DFT results

SrY2F8 (C2/m), -1.5% uniaxial strain along [001], other dimensions held | HLE16 | calculated band gap: 8.23 eV
monoclinic Al2As2InP (Cm) | HSE06 | calculated band gap: 1.60 eV
pyrochlore Lu2O7Ti2, +1% uniaxial strain along [001] | PBEsol | calculated band gap: 2.57 eV
triclinic O9W2Y2 (P-1) | optB88-vdW | calculated band gap: 2.97 eV
tetragonal AgBa2NNi (P4/mmm) | HSE06 | calculated band gap: 0.00 eV
orthorhombic Ca3OSi (Imma), -2% biaxial strain in the (001) plane | SCAN0 | calculated band gap: 1.19 eV; vs measured: unstrained Ca3OSi (Imma): band gap = 0.87 eV (powder, diffuse reflectance)
rhombohedral BrNTi (R-3m), on the lattice of ZrNBr | HSE06+D3(BJ) | calculated band gap: 1.88 eV
ScGaAl2N4 (P-42m), +1.5% biaxial strain in the (001) plane, other dimensions held | DD-PBE0 | calculated band gap: 4.17 eV
ilmenite-type O3SnTi | DD-r2SCANH | calculated band gap: 2.44 eV; vs measured: band gap = 1.82 eV (powder, diffuse reflectance)
orthorhombic InKS3 (Cmc2_1) | r2SCAN | calculated band gap: 1.00 eV
rhombohedral AlIn2N5Y2 (R-3m), +4.5% shear strain between [0001] and [11-20] | vdW-DF | calculated band gap: 1.42 eV
cubic AlAuMgPt (F-43m), on the lattice of MgRhPtAl | HSE06 | calculated band gap: 0.00 eV